TaV2MoCN3 (space group P3m1), +2.4% biaxial strain in the (0001) plane; BLYP; calculated band gap 0.00 eV
VS2 (space group P-3m1); rev-vdW-DF2; ρ 3.821 g/cc; average distance from each atom to its closest neighbor 2.343 Å; unit-cell parameter a 3.166 Å; lattice constant c 5.759 Å; avg. NN distance at the V site (6 neighbors) 2.343 Å [experimental value: a = 3.231, c = 5.709 Å (powder, 5 K, synchrotron X-ray diffraction)]
intermetallic MnFeCo<sub>2</sub>Ni<sub>4</sub> (space group #25); MEAM (force field); mean atomic volume 11.3 Å3/atom
Cr<sub>3</sub>SnO<sub>8</sub> (chromium tin oxide) (space group #12), biaxial ε<sub>∥</sub> = +0.75%, (001) plane; MACE-MPA-0 (machine-learned potential); mean atomic volume 10.8 Å3/atom